formula & symmetry & method & result & measured \\
\hline
Er1 Ge2 Ni2 & I4/mmm & DFT (r2SCAN) & resistivity at 300 K (a) 30 μΩ cm; resistivity at 300 K (c) 16 μΩ cm & - \\
Cu1 Sb3 Zr2 & P-4m2 & PBEsol + spin-orbit coupling & resistivity at 300 K (a) 34 μΩ cm; resistivity at 300 K (c) 130 μΩ cm & - \\
B2 Fe5 P1 & I4/mcm & DFT (PBEsol) & resistivity at 300 K (a) 51 μΩ cm; resistivity at 300 K (c) 95 μΩ cm & - \\
Hf1 N4 Ti3 & Cmmm & DFT (r2SCAN) & resistivity at 300 K (a) 24 μΩ cm; resistivity at 300 K (b) 22 μΩ cm; resistivity at 300 K (c) 22 μΩ cm & - \\
MoPd4 & I4/m & DFT (r2SCAN) & resistivity at 300 K (a) 25 μΩ cm; resistivity at 300 K (c) 24 μΩ cm & - \\
YCoGe2 & Cmcm & DFT (r2SCAN) & resistivity at 300 K (a) 18 μΩ cm; resistivity at 300 K (b) 61 μΩ cm; resistivity at 300 K (c) 14 μΩ cm & - \\
MoAlB MAB phase & - & DFT (r2SCAN) & resistivity at 300 K (a) 12 μΩ cm; resistivity at 300 K (b) 80 μΩ cm; resistivity at 300 K (c) 24 μΩ cm & resistivity = 34.4 μΩ cm (ceramic, hot-pressed, up to 96.7% dense), resistivity = 64 μΩ cm (single crystal, 300 K) \\
C2 N1 Zr3 & P-3m1 & DFT (r2SCAN) & resistivity at 300 K (a) 10 μΩ cm; resistivity at 300 K (c) 18 μΩ cm & - \\
In1 Ni2 Pr2 & P4/mbm & DFT (r2SCAN) & resistivity at 300 K (a) 58 μΩ cm; resistivity at 300 K (c) 38 μΩ cm & - \\
Mo6 V1 W1 & P4/mmm & DFT (r2SCAN) & resistivity at 300 K (a) 6.5 μΩ cm; resistivity at 300 K (c) 6.8 μΩ cm & - \\
Sc3Ge2S & Immm & DFT (r2SCAN) & resistivity at 300 K (a) 22 μΩ cm; resistivity at 300 K (b) 26 μΩ cm; resistivity at 300 K (c) 43 μΩ cm & - \\
ErOs2Si2 & I4/mmm & DFT (r2SCAN) & resistivity at 300 K (a) 21 μΩ cm; resistivity at 300 K (c) 15 μΩ cm & - \\
Ni3Sn & P63/mmc & PBEsol + spin-orbit coupling & resistivity at 300 K (a) 17 μΩ cm; resistivity at 300 K (c) 6.7 μΩ cm & resistivity = 6.5 μΩ cm (single crystal, 300 K, resistivity with current along c) \\
Nb2GaC & R3m & DFT (r2SCAN) & resistivity at 300 K (a) 15 μΩ cm; resistivity at 300 K (c) 76 μΩ cm & - \\
In1 Mg1 Y1 & P-62m & DFT (r2SCAN) & resistivity at 300 K (a) 60 μΩ cm; resistivity at 300 K (c) 20 μΩ cm & - \\
YAuAl3 & I4mm & PBEsol + spin-orbit coupling & resistivity at 300 K (a) 15 μΩ cm; resistivity at 300 K (c) 31 μΩ cm & - \\
Ge2 Pd2 Sr1 & I4/mmm & DFT (r2SCAN) & resistivity at 300 K (a) 35 μΩ cm; resistivity at 300 K (c) 26 μΩ cm & - \\
Pt2 Te3 & R-3m & PBEsol + spin-orbit coupling & resistivity at 300 K (a) 17 μΩ cm; resistivity at 300 K (c) 56 μΩ cm & - \\
TiGe & Cmcm & DFT (r2SCAN) & resistivity at 300 K (a) 41 μΩ cm; resistivity at 300 K (b) 42 μΩ cm; resistivity at 300 K (c) 35 μΩ cm & TiGe (Pnma): resistivity = 152.2 μΩ cm (298 K) \\
Co2 Hf1 Si2 & I4/mmm & DFT (r2SCAN) & resistivity at 300 K (a) 18 μΩ cm; resistivity at 300 K (c) 7.5 μΩ cm & - \\
MnPtAl & P63/mmc & DFT (PBEsol) & resistivity at 300 K (a) 12 μΩ cm; resistivity at 300 K (c) 15 μΩ cm & - \\
Ba1 In2 Ir1 & Cmcm & DFT (r2SCAN) & resistivity at 300 K (a) 26 μΩ cm; resistivity at 300 K (b) 75 μΩ cm; resistivity at 300 K (c) 32 μΩ cm & - \\
Bi2 Ga1 Hf6 & P-62m & DFT (r2SCAN) & resistivity at 300 K (a) 130 μΩ cm; resistivity at 300 K (c) 27 μΩ cm & - \\
Ga2 Mn1 Rh3 & P-3m1 & DFT (PBEsol) & resistivity at 300 K (a) 9.1 μΩ cm; resistivity at 300 K (c) 12 μΩ cm & - \\
B2 C2 Ho1 & P4/mbm & DFT (r2SCAN) & resistivity at 300 K (a) 17 μΩ cm; resistivity at 300 K (c) 17 μΩ cm & - \\
HfCuSn & P63mc & DFT (r2SCAN) & resistivity at 300 K (a) 62 μΩ cm; resistivity at 300 K (c) 16 μΩ cm & - \\
C14 LuMg2 & - & DFT (r2SCAN) & resistivity at 300 K (a) 24 μΩ cm; resistivity at 300 K (c) 27 μΩ cm & - \\
Ge3 Rh1 Sr1 & I4mm & DFT (r2SCAN) & resistivity at 300 K (a) 31 μΩ cm; resistivity at 300 K (c) 23 μΩ cm & - \\
Ge1 Rh2 Si1 Y1 & I4mm & DFT (r2SCAN) & resistivity at 300 K (a) 33 μΩ cm; resistivity at 300 K (c) 15 μΩ cm & - \\
Ir2 Rh1 Sc4 & R-3m & DFT (r2SCAN) & resistivity at 300 K (a) 24 μΩ cm; resistivity at 300 K (c) 20 μΩ cm & - \\
ThCr2Si2-type BaRu2As2 & - & DFT (r2SCAN) & resistivity at 300 K (a) 25 μΩ cm; resistivity at 300 K (c) 40 μΩ cm & resistivity = 170 μΩ cm (polycrystal, 310 K, DC four-probe) \\
B3 Ru2 & P63/mmc & DFT (r2SCAN) & resistivity at 300 K (a) 4.3 μΩ cm; resistivity at 300 K (c) 8.3 μΩ cm & - \\